Computed values

Task: estimate the RPBE result for Sc3ZrP4(010) (space group Cmmm, no. 65).
Answer: RPBE molecular adsorption energy of H2O -0.44 eV

Task: estimate the r2SCAN+rVV10 result for Cu3TaTe4 (space group P-43m).
Answer: B0 38 GPa

Q: What does r2SCAN meta-GGA give for TmTi30C31 (space group R-3)?
A: The formation enthalpy is -0.9 eV per atom.

Task: estimate the r2SCAN meta-GGA result for Y5Ni3 (space group Cmcm, no. 63).
Answer: calculated band gap 0.0 eV

Q: What does r2SCAN+rVV10, against HSE06's band edges give for a hydrogen interstitial (H_i) in CaSnTe2 (space group R-3m, no. 166)?
A: The defect donor level below the conduction band edge is 1.22 eV, the acceptor level above the VBM is 0.30 eV, the deepest defect level measured from the nearest band edge is 0.30 eV and the defect formation energy of interstitial hydrogen in the +1 charge state for EF at the top of the valence band is 1.72 eV.

Task: estimate the GGA-PBEsol result for Mg3HfPd4Cd2 (space group C2/m, no. 12).
Answer: B0 97 GPa

Q: What does r2SCAN meta-GGA give for ordered Zr0.5Ti0.5Zn2 (space group F-43m, no. 216)?
A: The magnetization M is 0.4 μ_B/atom.

Q: What does HSE06 hybrid DFT give for CaHfSiO5 (space group C2/c)?
A: The calculated band gap is 6.7 eV.

Task: estimate the r2SCAN meta-GGA result for Ag24BeSi7O32 (space group R3, no. 146).
Answer: volume 13 A^3/atom

Task: estimate the r2SCAN meta-GGA result for CsScReIr4As2 (space group P4/mmm, no. 123).
Answer: volume 20 A^3/atom

Task: estimate the HSE06+D3 result for Cs4Zn3As2S2 (space group Cccm, no. 66).
Answer: magnetization M 0.0 μ_B/atom

Q: What does r2SCAN meta-GGA give for MnSi62S (space group R3m)?
A: The calculated band gap is 0.0 eV.

Task: estimate the r2SCAN+U result for CaFeTeO6 (space group P312, no. 149).
Answer: shear modulus of elasticity 51 GPa and Young's modulus 132 GPa

Task: estimate the r2SCAN meta-GGA result for TlVTeO6 (space group P-31c, no. 163).
Answer: density ρ 5.72 g/cm³, energy above the convex hull of competing phases 71 meV/atom and cohesive energy Ec 4.45 eV per atom

Task: estimate the r2SCAN meta-GGA result for nickel tantalate (space group P42/mnm, no. 136).
Answer: B0 210 GPa

Task: estimate the r2SCAN+U result for mercuric molybdate (space group Cmcm, no. 63).
Answer: volume 17 A^3/atom
Experimentally, HgMoO4 (C2/c) has a volume of 13.58 Å³/atom (diffraction).

Task: estimate the r2SCAN meta-GGA result for pyrite-type osmium(IV) sulfide (space group Pa-3, no. 205).
Answer: formation enthalpy -0.5 eV per atom
Experiment gives it a formation enthalpy of -147.7 kJ/mol (cubic, 298 K).

Q: What does r2SCAN meta-GGA give for TiSnO4 (space group Cmmm, no. 65)?
A: The magnetization M is 0.0 μ_B/atom.

Task: estimate the HSE06 hybrid DFT result for Sr3Cu4Tc2O5S4 (space group C2/m, no. 12).
Answer: calculated smallest valence-to-conduction band separation at the same k-point 0.73 eV

Q: What does HSE06 hybrid DFT give for Nowotny–Juza lithium zinc nitride?
A: The calculated band gap is 1.9 eV.
Experimentally, it has a band gap of 1.91 eV (at an unstated temperature).

Q: What does r2SCAN+rVV10 give for Ba3In2Sn2Br2 (space group P63/mmc)?
A: The volume is 35 A^3/atom.

Q: What does r2SCAN meta-GGA give for Zr21Si6C6N22 (space group R-3m, no. 166)?
A: The B0 is 250 GPa.

Task: estimate the r2SCAN meta-GGA result for WB6O12 (space group R-3, no. 148).
Answer: volume 14 A^3/atom

Q: What does r2SCAN meta-GGA give for Ir2Zn2B (space group Immm)?
A: The magnetization M is 0.0 μ_B/atom.